{"compound": "TiCoCuZn", "space_group": "F-43m", "method": "r²SCAN", "volume per atom [Å3/atom]": 13}
{"compound": "ordered Ta1.5Nb0.5WRu", "space_group": "Pmm2, orthorhombic", "method": "DFT-LDA", "remark": "doubtful: it includes the strain energy of another functional's geometry", "formation enthalpy [eV/atom]": -0.2}
{"compound": "ordered EuMg0.5Zn0.5Al3", "space_group": "C222, orthorhombic", "system": "+3% biaxial strain in the (100) plane", "method": "HISS", "calculated band gap [eV]": 0.0}
{"compound": "InAl2GaP3Sb", "space_group": "Pm", "method": "PBEsol+D3(BJ)", "calculated band gap [eV]": 0.3}
{"compound": "Hf5N4", "space_group": "I4/m", "system": "-1.2% biaxial strain in the (110) plane", "method": "r²SCAN", "remark": "doubtful: the k-mesh, or the interpolation on it, may be too coarse", "DOS within ~0.2 eV of E_F [states/eV per atom]": 0.430}
{"compound": "CrAs2", "space_group": "P63/mmc, hexagonal", "method": "MS2", "formation enthalpy [eV/atom]": 0.1}
{"compound": "Pb3Zn5S6Te2", "space_group": "P3m1, trigonal", "system": "on the lattice of Cd3Zn5S6Te2", "method": "vdW-DF2", "remark": "doubtful", "hole eff. mass (directional harmonic avg.) [mₑ]": 0.339}
{"compound": "Sc3IrRhPb", "space_group": "I4/mmm, tetragonal", "system": "I4/mmm order with 80% unlike pairs", "method": "r²SCAN", "volume per atom [Å3/atom]": 19}
{"compound": "Au3Bi3Te5Se", "space_group": "Cm", "method": "GGA-PBEsol", "lowest optical-branch frequency at the BZ center (negative for an imaginary mode) [cm-1]": 16.89}
{"compound": "Mg4La4Al3CdIn4", "space_group": "P-43m, cubic", "method": "r²SCAN", "bulk modulus B_0 [GPa]": 50}
{"compound": "MgHfZnCd", "space_group": "Pmmm, orthorhombic", "method": "PET-OMAD-S (machine-learned potential)", "volume per atom [Å3/atom]": 19}
{"compound": "Nb4ZrSTe9", "space_group": "Cm, monoclinic", "method": "HSE", "remark": "doubtful: it includes the strain energy of another functional's geometry", "formation enthalpy [eV/atom]": -0.7}
{"compound": "diamond-cubic Ge", "space_group": "Fd-3m, cubic", "experiment": "volume 22.64 Å³/atom (298 K, diffraction)", "method": "LAK", "volume per atom [Å3/atom]": 24}
{"compound": "TlNa4Cl5", "space_group": "Immm", "method": "r²SCAN+rVV10", "m_e* [mₑ]": 0.99}
{"compound": "ordered Sc2P0.5As0.5Bi", "space_group": "P2/m, monoclinic", "system": "-3% biaxial strain in the (010) plane", "method": "GGA-PBEsol", "volume per atom [Å3/atom]": 22}
{"compound": "BaSrSbCl", "space_group": "R3m, rhombohedral", "method": "r²SCAN", "volume per atom [Å3/atom]": 38}